[r2SCAN] B2 PdAl [Pm-3m]: energy of formation = -0.89 eV per atom [expt.: PdAl (phase not stated): formation enthalpy -39 kcal/mol (298 K)]
[r2SCAN+D4] Cd₄I₃P₂ [Pbca]: energy of formation = -0.46 eV per atom
[optB88-vdW] ISSc [Pmmn]: energy of formation = -1.75 eV per atom
[r2SCAN] orthorhombic perovskite AlO₃Sc: energy of formation = -3.58 eV per atom
[vdW-DF3-opt2] C-type O₃Y₂: energy of formation = -3.81 eV per atom [expt.: formation enthalpy -1905.3 kJ/mol, or -3.9494 eV/atom (298 K)]
[r2SCAN] F₄OW [P1̄]: energy of formation = -2.77 eV per atom [expt.: F4OW (monoclinic, C2/m): formation enthalpy -1445 kJ/mol]
[revTPSS] BaCuTeF [P4/nmm]: energy of formation = -1.92 eV per atom
[PET-MAD (a learned potential that was trained on r2SCAN), at its own relaxed structure and not DFT's] HfPtSn [F-43m]: energy of formation = -1.08 eV per atom
[HSEsol] AgCd₂GaS₄ [Pmn2₁]: energy of formation = -0.70 eV per atom
[r2SCAN+D4] karrooite (MgTi2O5) [Cmcm]: energy of formation = -3.32 eV per atom [expt.: formation enthalpy -2509 kJ/mol, or -3.251 eV/atom (298 K, NIST-JANAF thermochemical tables)]
[revPBE] O₃PbSi [P2/c]: energy of formation = -2.04 eV per atom [expt.: formation enthalpy -273.83 kcal/mol (alamosite)]
[vdW-DF3-opt2] alpha-FeP4 [P21/c]: energy of formation = -0.44 eV per atom
[revPBE] Cd2Re2O7 [Fd-3m]: energy of formation = -1.22 eV per atom
[HSEsol] GeHfO₄ [I4₁/a]: energy of formation = -2.80 eV per atom
[optB86b-vdW] C15 Laves phase CeIr₂: energy of formation = -0.77 eV per atom
[PBE] Cs₂MgSe₈Sn₃ [P2₁2₁2₁]: energy of formation = -0.76 eV per atom